Calculated properties

Crystal & Symmetry & System & Method & Remark & Result & lab value \\
\hline
niobium tin rhenium selenide (Nb₂SnReSe₈) & Cm, #8 & +0.75% uniaxial strain along [010] & rev-vdW-DF2 & - & energy relative to the unstrained cell 0.279 meV/atom; uniaxial stress, positive in tension 0.719 GPa & - \\
ordered In₀.₅Ga₀.₅N & P3̄m1, #164 & - & DFT-LDA & - & mean electron mass 0.10 electron masses & - \\
ordered Cd₀.₂₅Mg₀.₇₅S₀.₇₅Se₀.₂₅ & Amm2, #38 & - & HSE06@PBE & - & calculated smallest direct gap 2.874 eV & - \\
ordered ZnTe₀.₅S₀.₂₅Se₀.₂₅ & Cm, #8 & - & HSE & - & calculated smallest direct gap 1.922 eV; hole mass (harmonic mean over directions) 0.370 m_e & - \\
copper manganese hafnium sulfide (Cu₂MnHfS₄) & I4̄2m, #121 & - & GGA-PBEsol & - & mean electron mass 0.87 electron masses & - \\
BaCa3S4 & P4/mmm & - & GGA-PBEsol & without LO-TO splitting & top optical phonon 289 cm⁻¹ & - \\
epsilon-SnAg₃ & - & -2% biaxial strain in the (100) plane & PET-OMat-S (machine-learned potential) & - & volume 19.2 Å³ per atom & unstrained SnAg3 (Pmmn): volume = 18.49 Å³/atom (diffraction) \\
ordered AuGaTe₀.₂₅Se₁.₇₅ & Pm, #6 & - & SevenNet-l3i5 (machine-learned potential) & - & energy of formation -0.36 eV per atom & - \\
Ag-Cu-Au compound Ag₂CuAu₂ & I4mm, #107 & - & AM05 & - & volume 15.7 Å³ per atom & - \\
CdAl4P4Te & R3m & - & PET-OMat-S (machine-learned potential) & - & elastic constant C44 23.86 GPa; Poisson's ratio (Hill average) 0.295; longitudinal speed of sound in a polycrystal 5.758 km/s; transverse speed of sound in a polycrystal 3.107 km/s; elastic Debye temperature 362.2 K & - \\
Ag-Zn compound Ag₅Zn₃ & P4/mmm, #123 & - & GGA-PBEsol & - & volume 15.6 Å³ per atom & - \\
Mn-Fe compound MnFe₄ & C2/m, #12 & +1.2% biaxial strain in the (001) plane & MACE-MPA-0 (machine-learned potential) & - & volume 11.7 Å³ per atom & - \\